Calculated properties

Calculations on CuScTe2 (#160) with HSE yield a computed least direct gap of 1.47 eV and a computed band gap with spin-orbit coupling of 0.47 eV.

Calculations on CaInN (#129) with r2SCAN+rVV10 yield a net magnetic moment of 0.00 μB per atom.

Calculations on the (121) surface of DyFeO3 (Pnma) with r2SCAN+U yield a surface energy of 1.37 J/m².

With r2SCAN with the coupling to phonons, we obtain for BaZn (#62) a Sommerfeld coefficient γ in r2SCAN of 7.25 mJ/(mol K²).

With r²SCAN, we obtain for a (210) slab of C15 ZrCo2 (#227) a work function of 3.83 eV.

Calculations on ScCrBr6 (#163) with Boltzmann equation in r2SCAN+U+rVV10 yield a share of the lattice thermal conductivity that is tunnelling between modes at 300 K by the Boltzmann equation in r2SCAN+U of 5.57 % and a mean width of the phonons, as a share of their frequency, in r2SCAN+U with dispersion forces at 300 K of 1.7 %.

With Boltzmann equation in the hybrid HSE06, we obtain for K2LiGaF6 (#225) (temperature: 300) a mean width of the phonons, as a share of their frequency, at 300 K by the Boltzmann equation in HSE06 of 10.68 %.

Calculations on Cd2ZnS3 (#44) with HSE yield a computed least direct gap of 2.35 eV, a density of 4.55 g/cm³ and an energy above competing phases of 12 meV/atom.

With r2SCAN+U, we obtain for Mn3WO6 (#148) (remark: the magnetic order is undecided) a largest atomic moment of 4.14 μB, a magnetisation of 0.49 T and a lead of parallel spins over the best other order of -13 meV per magnetic atom. When Mn3WO6 (Ni3TeO6-type, R3) is measured, the ordered moment is 4.4 μB (for Mn, 5 K, neutron powder diffraction).

With r²SCAN, we obtain for Tc2RuAl2B2 (#65) a volume of 11.3 Å³ per atom.

With G0W0 with spin-orbit coupling, we obtain for Ba3Sn2O7 (I4/mmm) a computed band gap of 3.97 eV.

Calculations on a (112) slab of stannite-type Cu2FeGeSe4 with r²SCAN (remark: may be polar) yield a surface energy of 0.45 J/m².

Calculations on BaLa2Sc2O7 (#136) with r²SCAN yield a shear modulus of 72 GPa and a Young's modulus of 185 GPa.

Calculations on Zr2Co2Ga (#71) with r²SCAN yield a volume of 16.0 Å³ per atom.

With r²SCAN, we obtain for RaSiO3 (#221) a net magnetic moment of 0.00 μB per atom.

Calculations on YAlO3 (Pnma) with PBE0 (remark: without LO-TO splitting) yield a highest zone-center phonon frequency of 739 cm⁻¹.

Calculations on DyIrGe (#62) with linear response in PBEsol yield an electron-phonon coupling λ of 0.37.

With r2SCAN+rVV10, we obtain for the (10-10) surface of Zr5CuBi3 (P63/mcm) a surface energy of 1.27 J/m².

Calculations on Co2AlB2 (#65) with r²SCAN yield a largest atomic moment of 0.54 μB, a magnetisation of 0.00 T, a size of the spin polarisation at Fermi level of 0.00 % and a lead of parallel spins over the best other order of -7 meV per magnetic atom.

With AMSET without the carriers' screening of phonons (r2SCAN's bands fitted to HSE06's, with spin-orbit coupling), we obtain for Si2BP (I-42d) a share of polar phonons in the pure crystal's scattering of holes at 900 K of 75 %, a ratio of the best axis's peak power factor with holes at 900 K by AMSET to the worst axis's at that doping of 1.0, a peak power factor with holes at 900 K by AMSET along the best axis of 94.6 μW/(cm K²), a conductivity with 10¹⁹ holes per cm³ at 900 K by AMSET of 105 S/cm and a mobility with 10¹⁹ holes per cm³ at 900 K by AMSET of 65 cm²/(V s).

Calculations on Sc4ZnS2 (#139) with Meep, on r2SCAN yield a contrast of the mask's dense lines of 96.0 % and a mask's difference in best focus between two pitches of 7.4 nm.

With r2SCAN+U, we obtain for Cu2ScO4 (#15) a bulk modulus of 185 GPa.

With r²SCAN, we obtain for a (114) slab of Ba2MnZn2Sb2O2 (#139) (remark: perhaps lowered by a distortion) a surface energy of 0.56 J/m².

Calculations on the (100) surface of rock-salt ThN (Fm-3m) with r²SCAN yield a work function of 2.24 eV. In experiments on ThN (Fm-3m), the work function is 3.1 eV.